DFT results

PbZnSeTe (space group R3m) was studied in GGA-PBEsol (remark: without LO-TO splitting), where its highest phonon wavenumber at q = 0 (without LO–TO splitting) equals 143 cm^-1.
Within HSE06+D4, CaZn3O4 (space group R3m) (-2.4% uniaxial strain along [11-20]) is found to have a computed electronic band gap of 2.7 eV.
Within GGA-PBE, AuAlSbCl (space group R3m) (at 1.5 GPa) is found to have an average volume per atom of 24 Å3/atom.
BN (space group F-43m) (at 3 GPa) was studied in GFN1-xTB (tight binding), where its CBM effective mass equals 0.90 mₑ.
Within PET-MAD-S 1.6+D3(BJ) (machine-learned potential), Al4PAs2Sb (space group Cm) is found to have a lowest zone-center optical phonon frequency (negative if imaginary) of 64.25 cm^-1.
HfO2 (space group P42/nmc) (at 8 GPa) was studied in PBE0@PBE, where its computed smallest direct gap equals 7.310 eV. When HfO2 (monoclinic, P21/c) at ambient pressure is measured, the smallest direct gap is 5.61 eV (powder, 300 K, diffuse reflectance).
A sheet of Mo3S4Se2 (-0.5% biaxial strain in its plane) was studied in LDA, where its average nearest-neighbor distance equals 2.400 Å, its distance between the outermost atomic planes equals 3.281 Å, its shortest Se–X distance (X in the first shell) equals 2.494 Å and its longest center-to-vertex distance in the Se coordination polyhedron equals 2.498 Å.
HfZrO4 (space group Pmmn) was studied in HSE06@PBE, where its computed smallest direct gap equals 6.220 eV.
β-brass (CuZn) (space group Pm-3m) was studied in GGA-PBE, where its mean density of states in a window of roughly ±0.2 eV centred on E_F equals 0.252 states/eV per atom, its average electron speed at the Fermi level equals 12.85 10⁵ m/s, its VRH shear modulus G equals 33.31 GPa, its isotropic Young's modulus in the Voigt–Reuss–Hill (VRH) scheme equals 91.08 GPa, its C11 equals 122.7 GPa and its C12 equals 110.1 GPa. In the lab, it shows a shear modulus of 36.9 GPa (298 K, Hill average of single-crystal elastic constants, ultrasonic), a C11 of 129 GPa (B2, single crystal, 298 K) and a C12 of 109.7 GPa (298 K, adiabatic). In the lab, CuZn (bcc) shows a Young's modulus of 98.067 GPa (polycrystal).
rock salt CdSe (+2.4% uniaxial strain along [111]) was studied in LDA (VWN), where its average electron speed at the Fermi level equals 4.401 10⁵ m/s.
CaCd4La (space group F-43m) was studied in PET-MAD-S 1.6 (machine-learned potential), where its formation energy from the elements equals -0.4 eV per atom.
BiSbS2 (space group P3m1) (+2.4% biaxial strain in the (0001) plane) was studied in PBE+D3(BJ), where its computed electronic band gap equals 0.0 eV.
L12 PdAu3 was studied in r²SCAN+rVV10 (remark: without LO-TO splitting), where its highest phonon wavenumber at q = 0 (without LO–TO splitting) equals 171 cm^-1.
Within LDA, V2SiGe (space group Pmmm) is found to have an average volume per atom of 13 Å3/atom.
Sm3Mn4Sn4 (space group Immm) was studied in GGA-PBE, where its formation energy from the elements equals -0.3 eV per atom.
Within optB86b-vdW, alpha-Sr2VO4 (space group I4/mmm) (+0.75% biaxial strain in the (110) plane) is found to have a mean density of states in a window of roughly ±0.2 eV centred on E_F of 0.324 states/eV per atom, a near-E_F spin polarization of 82.77 % and a highest spin moment of any atom of 0.756 Bohr magnetons.
L12 Pt3Ag (space group Pm-3m) (+1% biaxial strain in the (110) plane) was studied in LDA, where its average volume per atom equals 15 Å3/atom. Experiment gives unstrained Pt3Ag (Pm-3m) a volume of 14.83 Å³/atom (diffraction).
Within SevenNet-l3i5 (machine-learned potential), Cu2CdZrSe4 (space group I-42m) is found to have a lowest zone-center optical phonon frequency (negative if imaginary) of 33.91 cm^-1.
Within r²SCAN, FePdNi2 (space group R3m) (-2% uniaxial strain along [0001]) is found to have a mean strain normal to the load axis of 0.582 %.
Ba2HgAl2O6 (space group R-3m) was studied in HSE06@PBE, where its computed electronic band gap equals 2.5 eV.
In2GaSb3 (space group P3m1) was studied in RPBE, where its formation energy from the elements equals -0.2 eV per atom.
Ca3Mg3FeP4 (space group P63mc) was studied in GGA-PBE, where its highest spin moment of any atom equals 2.210 Bohr magnetons.
Within LDA, LiPtGa2 (space group Fm-3m) is found to have a mean density of states in a window of roughly ±0.2 eV centred on E_F of 0.224 states/eV per atom and an average electron speed at the Fermi level of 10.79 10⁵ m/s.
Within RPBE, Zn2MnGe2 (space group Imm2) is found to have a net magnetic moment μ of 0.7 μB per atom.